Compound, Space group, Case, expt., Functional, Remark, Result
orthorhombic MgZnSnO4, Imma, -, -, PBEsol, -, lattice constant a 6.082 Å; lattice constant b 6.108 Å; lattice constant c 8.608 Å; density 5.657 g/cm³; mean distance to the nearest neighbour 2.009 Å; mean distance from Sn to its 4 nearest neighbours 1.978 Å
WZ InP(10-10), -, film 7.3 angstroms in thickness, "InP (P63mc): band gap 1.42 eV (nanostructure, 300 K, photoluminescence)", HSE03, -, computed smallest direct gap 1.686 eV
α-CsCl(110), -, film 17.3 angstroms in thickness, bulk CsCl (Pm-3m): band gap 8.3 eV, HSE06@PBE, -, computed band gap 5.7 eV
rhombohedral Pb2ZrTiO6, R3m, -, -, r²SCAN+rVV10, -, energy of formation -2.7 eV/atom
orthorhombic GeSi2N4, Imma, "neutral Si monovacancy (4-fold site), 56-atom simulation cell, with respect to the elemental phases", -, PBE, -, defect formation energy 10.0 eV
orthorhombic SnSSe(110), Imma, film 8.0 angstroms in thickness, -, LAK, -, ionization energy 6.1 eV
MgZnGeO4, Imma, "Cu substituting for Zn, 1 in 4", -, PBE, -, net spin moment of the cell 1 μB; largest spin moment on one atom 0.618 μB
trigonal AuCuSnBi(11-20), P3m1, film 8.7 angstroms in thickness, -, r²SCAN, -, density of states within about 0.2 eV of the Fermi level 0.412 states/eV per atom
orthorhombic IrPtGeSi(100), Pmn2_1, film 10.8 angstroms in thickness, -, PBEsol, -, work function 4.9 eV
ilmenite-type MgTiO3(0001), -, film 4.6 angstroms in thickness, -, PBEsol, -, ionization energy 5.0 eV
Zr2InC MAX phase(11-20), -, film 8.3 angstroms in thickness, -, r²SCAN+rVV10, -, work function 3.2 eV
monoclinic Si2GeO6, C2, -, -, PBE, -, volume 14 Å³/atom
In2Al5, C2/m, "(100) surface, 8.9 Å film", -, PBEsol, doubtful, density of states within about 0.2 eV of the Fermi level 0.426 states/eV per atom
monoclinic Mg2SnSiN4, Pc, -, -, PBEsol, -, mean electron mass 0.27 m_e
rhombohedral Sn4GeS3Te2(010), R3m, film 4.2 angstroms in thickness, -, LDA, doubtful: it includes the strain energy of another functional's geometry, surface energy 0.3 J/m2
WMoSe2Te2, P3m1, "neutral Mo vacancy, 24-atom cell, from the pure elements", -, LDA, doubtful: it includes the strain energy of another functional's geometry, defect formation energy 4.0 eV